{"compound": "Be2TaVC2", "space_group": "P-6m2", "system": "+0.75% biaxial strain in the (10-10) plane", "method": "DFT-PBE", "atomic volume [Å3/atom]": 8.8}
{"compound": "rutile ZnF2", "space_group": "P42/mnm", "system": "-0.8% uniaxial strain along [100]", "experiment": "unstrained ZnF2 (P42/mnm): volume = 11.55 Å³/atom (diffraction)", "method": "MACE-MPA-0+D3(BJ) (machine-learned potential)", "atomic volume [Å3/atom]": 12.0}
{"compound": "monoclinic Al2BiO8Ta", "space_group": "No. 3", "method": "DFT-r2SCAN", "atomic volume [Å3/atom]": 10.4}
{"compound": "hexagonal AlInN2Zr4", "space_group": "No. 187", "system": "-2% biaxial strain parallel to (0001)", "method": "DFT-PBEsol", "atomic volume [Å3/atom]": 16.2}